Crystal & Space group & Case & Functional & Remark & Result & measured \\
\hline
ordered Hf0.75Zr0.25O2 & P-4m2 & -2% (001) biaxial strain & optB88-vdW & - & theoretical bandgap 4.49 eV & - \\
SnZnO2 & Cmc21 & at 1 gigapascals & GLLB-SC & - & theoretical E_g^dir 2.259 eV & - \\
Hf4W3 & Imm2 & - & PBE & - & mean atomic volume 19.4 Å³/atom & - \\
TiSn3O8 & Immm & - & r2SCAN & - & mean atomic volume 11.7 Å³/atom & - \\
ordered Sc0.75Al0.25N & P-43m & +1.5% strain applied along the [110] axis & GLLB-SC & - & reciprocal of the direction-averaged inverse hole effective mass 2.489 mₑ & - \\
Cd2ZnTe3 & I-4m2 & - & PBE & - & K_0 38 GPa & - \\
K2TaNbO6 & P4/mmm & - & AM05 & - & formation enthalpy -2.56 eV/atom & - \\
ordered CdS0.5Se0.5 & P4/nmm & - & vdW-DF & - & mean atomic volume 23.7 Å³/atom & - \\
KAgBr2 & P-3m1 & - & PET-OMat-S (machine-learned potential) & - & mean atomic volume 30.5 Å³/atom & - \\
MnRuCo2Pt2Ni2 & P4/mmm & - & r2SCAN & - & magnetic moment per atom 1.34 μB per atom & - \\
BaPbNb2O6 & Fm-3m & - & MACE-MPA-0 (machine-learned potential) & - & formation enthalpy -2.48 eV/atom & - \\
2H-WSe2 & - & - & GW (G0W0 from PBE) & doubtful & theoretical bandgap 1.47 eV & band gap = 1.2 eV (layer-type) \\
Gd2CoGe2 & C2/m & - & PBE+U & - & cell parameter a 10.75 Å; b lattice parameter 4.237 Å; c-axis lattice parameter 10.32 Å; β (conventional cell) 119.2 ° & - \\
CaAl2HfO6 & P4/mmm & - & MACE-MPA-0 (machine-learned potential) & - & elastic stiffness c44 121.4 GPa; ν (Hill average) 0.244; longitudinal sound velocity v_l (polycrystalline) 7.514 km s⁻¹; S-wave velocity of the polycrystalline material 4.371 km s⁻¹; θ_D from elastic constants 670.7 K & - \\
ordered Si1.5Ge0.5C & P3m1 & at 6 gigapascals & SCAN & - & mean atomic volume 12.5 Å³/atom & - \\
wurtzite GaN & P63mc & - & PBE & - & mean atomic volume 12.2 Å³/atom & volume = 11.52 Å³/atom (diffraction) \\
MnFe5Co & Cm & +1.5% (100) biaxial strain & MEAM (force field) & - & mean atomic volume 12.0 Å³/atom & - \\
Pb2CaI6 & P3m1 & - & HSE06@PBE & - & theoretical E_g^dir 2.976 eV & - \\
CoNi2Si6 & Immm & -0.75% (001) biaxial strain & PBEsol & - & total density of states (TDOS) at E_F 0.140 states/eV per atom; E(ε) − E(0) 1.535 meV atom⁻¹; half-trace of the in-plane stress tensor (compression negative) -2.530 GPa & - \\
Bi4AsO4I & C2/m & - & HSE06+D3(BJ)-ATM & - & theoretical bandgap 0.72 eV & - \\
Mo4SSe5Te2 & Pm & - & PBE+D3(BJ) & - & cell parameter a 5.740 Å; b lattice parameter 3.315 Å; c-axis lattice parameter 12.90 Å; density ρ 7.213 g/cm³; mean distance to the closest neighbouring atom 2.529 Å; β (conventional cell) 90.01 ° & - \\
LiFe2AgO6 & R32 & - & SCAN & - & maximum site-projected spin moment 1.826 μ_B & - \\
Sn2SSe & Pmn21 & - & HSE06 & - & theoretical E_g^dir 1.417 eV & - \\
rock-salt InSb & Fm-3m & +0.5% (001) biaxial strain & SevenNet-l3i5 (machine-learned potential) & without LO-TO splitting & highest-frequency Γ mode without LO–TO splitting 47 cm-1 & unstrained InSb (F-43m): highest zone-centre phonon = 179.5 cm⁻¹ (300 K, THz-TDS and far-FTIR reflectivity) \\
Zr2Ti3N5 & C2/m & +1.5% biaxial strain in the (001) plane, other dimensions held & PET-OMAD-S (machine-learned potential) & - & E(ε) − E(0) 8.205 meV atom⁻¹; half-trace of the in-plane stress tensor (compression negative) 8.189 GPa & - \\
MgZn2Se3 & Imm2 & +1.5% strain applied along the [001] axis & r2SCAN & - & mean atomic volume 23.9 Å³/atom & - \\
AgCrSe2 & R3m & +1% (0001) biaxial strain & PBE & without LO-TO splitting & highest-frequency Γ mode without LO–TO splitting 260 cm-1 & unstrained AgCrSe2 (R3m): highest zone-centre phonon = 263.7 cm⁻¹ (single crystal, in the basal plane, 14 K, infrared reflectivity) \\
ordered AlAs0.5P0.5 & R3m & - & GW (G0W0 from PBE) & - & theoretical bandgap 2.03 eV & - \\
NbMoS3Se & P3m1 & at 1.5 gigapascals & GFN1-xTB (tight binding) & - & average DOS within approximately ±0.2 eV of the Fermi level 0.773 states/eV per atom & - \\
GeSi3C3Sn & P3m1 & - & LDA & doubtful: it includes the strain energy of another functional's geometry & formation enthalpy 0.03 eV/atom & - \\
TiW2NbC4 & Pmm2 & at 15 GPa & r2SCAN & - & longest center-to-vertex distance in the Nb coordination polyhedron 2.236 Å; change in cell volume -4.427 % & - \\
Ge2Si3C3Sn2 & R3m & +1.6% (0001) biaxial strain & PBE & - & strain component in the direction normal to (0001) -0.487 % & - \\